tetragonal Zr3MoCo2Cu2 (space group P4mm) by PBEsol → bulk modulus B0 158 GPa
tetragonal Pt5Ni4Co (space group P4/mmm), shear strain of +5.4% between the [110] and [001] directions by PBEsol → mean NN distance 2.536 Å, shortest Pt–X distance (X in the first shell) 2.531 Å, distance from platinum to the furthest atom in its first coordination sphere 2.704 Å
NbCd3 (space group Pm-3m) by MACE-MPA-0 (machine-learned potential) → Hill-averaged shear modulus GH 53.17 GPa, VRH Young's modulus 136.0 GPa, C11 141.2 GPa, C12 83.24 GPa, C44 79.78 GPa, ν_VRH 0.279
UCdO4 (space group R-3m) by mBEEF → cell volume per atom 12.7 Å3/atom [lab value: UCdO4 (Cmmm): volume = 14.09 Å³/atom (diffraction)]